First-principles data

trirutile nickel tantalate (001) surface, 13.5 Å slab | HSEsol | calculated band gap 3.8 eV
tetragonal Hf2ZrIr9 in P4/mmm | DFT (LDA) | density of states within about 0.4 eV of the Fermi level 0.750 states/eV per atom
RhAuCu4 in F-43m, neutral Cu vacancy, 24-atom cell, from the pure elements | PET-OMat-S (machine-learned potential) | defect formation energy 0.5 eV
monoclinic Y3Mn2Ge7 in P2/m | DFT-r2SCAN | density of states within about 0.4 eV of the Fermi level 0.544 states/eV per atom
Nb2PdAl3 in P63/mmc, Hf substituting for Nb, 1 in 12 | MS0 (remark: doubtful: it includes the strain energy of another functional's geometry) | substitution energy -0.1 eV
monoclinic Sc8AgGa2 in C2/m | DFT-r2SCAN | density of states within about 0.4 eV of the Fermi level 1.119 states/eV per atom
rhombohedral Ba2ScBiO6 in R-3, neutral lithium interstitial defect, 30-atom supercell, referenced to the pure elements | DFT (LDA) (remark: doubtful: it includes the strain energy of another functional's geometry) | defect formation energy -0.6 eV
tetragonal CaAg2Ga2 in P4/nmm | DFT-PBEsol | energy of formation -0.3 eV per atom
hexagonal CrCo3 (0001) surface in P63/mmc, 3.9 Å slab | LDA+SOC (remark: doubtful: it includes the strain energy of another functional's geometry) | surface energy 3.1 J/m²
tetragonal Ti4AgZn (110) surface in P4/mmm, 4.2 Å slab | DFT-PBEsol | surface energy 1.9 J/m²
orthorhombic MgCdPt4Ga2 in Cmmm | DFT (LDA) (remark: doubtful: it includes the strain energy of another functional's geometry) | energy of mixing from MgPt2Ga and CdPt2Ga in the I4/mmm structure 3.925 meV/atom
monoclinic VMoAs4 in Cm | BEEF-vdW | density of states within about 0.2 eV of the Fermi level 0.539 states/eV per atom
RuCu3Zn4 in P4/mmm | rev-vdW-DF2 | density of states within about 0.4 eV of the Fermi level 0.364 states/eV per atom
orthorhombic CuZn3Ga (010) surface in Cmcm, 11.5 Å slab | DFT-HSE06 | calculated band gap 0.0 eV
monoclinic Ga3B5N4As4 in Cm, neutral antisite arsenic on the boron sublattice (site 1 of 5), 32-atom supercell | DFT-r2SCAN | mean outward shift of the defect site's first shell of neighbours 0.168 Å | largest shift of a host atom 0.229 Å
tetragonal RbKMgH4 in I4mm | PBEsol+D3(BJ) (remark: doubtful) | hole mass (harmonic mean over directions) 1.419 m_e
triclinic Hf2VTe6 in P-1, substitutional indium impurity at the vanadium site, sublattice concentration 1/4 | DFT-HSE06 (remark: doubtful: it includes the strain energy of another functional's geometry) | substitution energy 1.7 eV
Hf3Ti2Se8Te2, substitutional antimony impurity at the selenium site (site 1 of 8) in a sheet, sublattice concentration 1/16 | r2SCAN+D3(BJ) | substitution energy 2.2 eV
monoclinic In2Al5As5Sb2 in Cm, substitutional lead impurity at the indium site (site 2 of 2), sublattice concentration 1/6 | r2SCAN+rVV10 (remark: doubtful) | substitution energy 1.5 eV
LaY4Al2 in R-3m, (10-11) surface, 4.5 Å film | DFT-r2SCAN | work function 3.1 eV
orthorhombic MgCrGaS4 in Imma, substitutional arsenic impurity at the sulfur site (next to 1 Cr, 2 Ga and 1 Mg), sublattice concentration 1/16 | PET-OMat-S (machine-learned potential) | substitution energy 2.0 eV
trigonal Ti5NbC2N4 in P3m1, neutral titanium vacancy (site 5 of 5), 48-atom supercell, referenced to the pure elements | DFT-PBEsol | defect formation energy 6.4 eV
wurtzstannite Cu2MnGeS4, neutral hydrogen interstitial defect, 32-atom supercell | DFT-r2SCAN | calculated widest gap near the Fermi level 0.797 eV | calculated gap between filled and empty levels 0.797 eV [lab value: undoped Cu2MnGeS4 (orthorhombic wurtz-stannite, Pmn21): band gap 2.21 eV (powder, diffuse reflectance UV-vis-NIR)]
triclinic SeS2 (selenium disulphide) in P1, substitutional gallium impurity at the selenium site (site 1 of 2), sublattice concentration 1/12 | HSE06+D3(BJ) | calculated gap between filled and empty levels 0.977 eV | net spin moment of the cell 1 μB | largest spin moment on one atom 0.209 μB